CaB6 (calcium hexaboride) in Pm-3m
functional: HSE06
volume: 10.1 Å³ per atom
experiment: volume 10.17 Å³/atom (diffraction)

Mg2La2Sb2N in I4/mmm
functional: LDA
volume: 22.9 Å³ per atom

LaOs4As12 in Im-3, -2.4% uniaxial strain along [111]
functional: PBEsol
volume: 18.1 Å³ per atom

MgNbCo2 in Fm-3m
functional: r2SCAN
volume: 13.6 Å³ per atom

Ac2HfN2S2 in I4/mmm, +1.5% uniaxial strain along [001]
functional: PBEsol
volume: 19.8 Å³ per atom

B13P2 in R-3m
functional: r2SCAN
volume: 9.0 Å³ per atom

rhombohedral antimony selenide in R-3m
functional: vdW-DF-cx
volume: 26.9 Å³ per atom
experiment: Sb2Se3 (Pnma): volume 27.09 Å³/atom (diffraction)

HfZr2TiN4 in Pmm2
functional: PBEsol
volume: 11.1 Å³ per atom

Y2AgCd in P4/mmm, +3.6% biaxial strain in the (001) plane
functional: BLYP
volume: 26.6 Å³ per atom

Al (aluminum) in Pm-3n
functional: PBEsol
volume: 16.6 Å³ per atom
experiment: Al (Fm-3m): volume 16.41 Å³/atom (diffraction)

BeCdGe2As4 in I-4
functional: MACE-MPA-0 (machine-learned potential)
volume: 23.3 Å³ per atom

MoMnFeAl in F-43m
functional: PBEsol
volume: 12.1 Å³ per atom